crystal & space group & system & theory & remark & top zone-centre optical mode [cm^-1] & experiment \\
\hline
rock-salt SrS & Fm-3m & - & PBEsol & without LO-TO splitting & 185 & zone-centre TO phonon 185 cm⁻¹ \\
rock-salt hafnium(III) nitride & - & +1.6% [110] uniaxial strain & PET-OMat-S (machine-learned potential) & without LO-TO splitting & 480 & - \\
cadmium(II) telluride & - & under biaxial strain of +0.5% in the (001) plane & PBEsol & without LO-TO splitting & 141 & unstrained CdTe (F-43m): highest zone-centre phonon 141 cm⁻¹ (Raman scattering) \\
PbAl2C2 & P-3m1, trigonal & - & SevenNet-l3i5 (machine-learned potential) & without LO-TO splitting & 550 & - \\
calcite-type indium(III) borate & - & - & PBEsol & without LO-TO splitting & 1222 & - \\
B3 zinc monoxide & - & under biaxial strain of -1.2% in the (001) plane & PBE & without LO-TO splitting & 379 & unstrained ZnO (P63mc): highest zone-centre phonon 551.7 cm⁻¹ (single crystal, 10 K, inelastic neutron scattering) \\
zircon-type lutetium(III) phosphate & I4_1/amd, tetragonal & - & PET-OMAD-S (machine-learned potential) & without LO-TO splitting & 1014 & highest zone-centre phonon 1069 cm⁻¹ (single crystal, polarized micro-Raman at room temperature) \\
Li2AuSn & F-43m & at 16 GPa & PBEsol & without LO-TO splitting & 428 & - \\
Ag2CuAl & P3m1, trigonal & - & PET-OMat-S (machine-learned potential) & without LO-TO splitting & 288 & - \\
niobium monophosphide & I4_1md, tetragonal & - & PET-OMAD-S (machine-learned potential) & without LO-TO splitting & 373 & highest zone-centre phonon 389.2 cm⁻¹ (non-centrosymmetric body-centred tetragonal (NbAs type), single crystal, 300 K, polarized micro-Raman) \\
yttrium orthotantalate & I-4m2, tetragonal & - & MACE-MPA-0 (machine-learned potential) & without LO-TO splitting & 671 & YTaO4 (C2/c): highest zone-centre phonon 825 cm⁻¹ (powder, Raman at room temperature) \\
LaIn3 & Pm-3m & - & PBE & without LO-TO splitting & 132 & - \\
hexagonal close-packed lutecium & - & - & PBEsol & without LO-TO splitting & 127 & - \\
3C-carborundum & F-43m, cubic & +2.4% [110] uniaxial strain & PBEsol & without LO-TO splitting & 788 & unstrained SiC (3C (zinc blende), F-43m): highest zone-centre phonon 797.5 cm⁻¹ (292 K, FTIR reflectance) \\
ZrAl2 & P6/mmm & - & PBEsol & without LO-TO splitting & 409 & - \\
TiTaCo6 & P-6m2, hexagonal & - & r2SCAN & without LO-TO splitting & 311 & - \\